First-principles data

Within PET-OMat-S (machine-learned potential), MgIr2Ga [Fm-3m] is found to have a cell volume per atom of 14.5 Å3/atom. Zn2Si [P-3m1] was studied in PBEsol, where its near-Fermi-level density of states (DOS, window half-width ≈ 0.2 eV) equals 0.308 states/eV per atom, its average band velocity magnitude at E$_F$ equals 12.78 10⁵ m/s, its C$_{11}$ equals 107.3 GPa, its C$_{12}$ equals 81.97 GPa, its C$_{13}$ equals 88.71 GPa and its C$_{33}$ equals 101.1 GPa. Au$_2$ScF$_5$ [Immm, No. 71] (at 6 GPa) was studied in vdW-DF-cx, where its theoretical energy gap equals 0.00 eV. Within MACE-MPA-0 (machine-learned potential), Ba$_2$CuO$_3$ [Immm, No. 71] (-0.75% biaxial strain in the (001) plane) is found to have a strain energy of 0.846 meV atom⁻¹ and an avg. in-plane stress (+ = tension) of -1.048 GPa. Cs$_2$KAg$_3$C$_6$ [C2/m, No. 12] was studied in PET-OMAD-S (machine-learned potential), where its E$_{form}$ equals 0.45 eV atom⁻¹. Within r2SCAN+D3(BJ), CdZn$_5$S$_5$Se [P3m1, No. 156] is found to have an average ε$_∞$ of 5.611 and a long-wavelength refractive index n$_∞$ averaged over polarisation directions of 2.369. AgPbTeF [P4/nmm, No. 129] was studied in r2SCAN, where its lowest q = 0 optical phonon frequency ν$_{opt}$ (minus sign if imaginary) equals 26.78 1/cm, its average ε$_∞$ equals 9.932 and its long-wavelength refractive index n$_∞$ averaged over polarisation directions equals 3.151. Within PBEsol, AgGa2AsTe2 [I-4m2] is found to have a K$_0$ of 54 GPa. chalcopyrite MgSiP$_2$ [I$\bar{4}$2d, No. 122] (-2% uniaxial strain along [110]) was studied in r2SCAN, where its lowest q = 0 optical phonon frequency ν$_{opt}$ (minus sign if imaginary) equals 128.8 1/cm, its average ε$_∞$ equals 7.710 and its long-wavelength refractive index n$_∞$ averaged over polarisation directions equals 2.777. In the lab, unstrained MgSiP2 (I-42d) shows an electronic permittivity of 7.622 (single crystal, along c, ellipsometry). Within LDA, KNbSe3 [Amm2] is found to have a cell volume per atom of 25.4 Å3/atom. CsAgSeF6 [P312] (on the lattice of CsKSeF6) was studied in PBEsol+D3(BJ), where its theoretical direct band gap equals 3.849 eV. Within PBEsol, ZrIrAuZn [I$\bar{4}$m2, No. 119] is found to have an E$_{form}$ of -0.51 eV atom⁻¹. CdHg$_6$Te$_7$ [R3m, No. 160] was studied in r2SCAN (remark: without LO-TO splitting), where its highest-frequency Γ mode without LO–TO splitting equals 147 1/cm. HfTe$_2$ [P6$_3$mc, No. 186] (-1% biaxial strain in the (0001) plane) was studied in r2SCAN+rVV10, where its near-Fermi-level density of states (DOS, window half-width ≈ 0.2 eV) equals 0.231 states/eV per atom, its strain energy equals 1.790 meV atom⁻¹ and its avg. in-plane stress (+ = tension) equals -0.969 GPa. Al$_3$BAs$_3$Sb [P3m1, No. 156] (on the lattice of Al3BP3Sb) was studied in r2SCAN+SOC, where its near-Fermi-level density of states (DOS, window half-width ≈ 0.2 eV) equals 0.097 states/eV per atom. CdHfO$_3$ [R3c, No. 161] was studied in HSE06 (remark: doubtful: two programs disagree under PBEsol), where its c-axis lattice parameter equals 14.43 Å.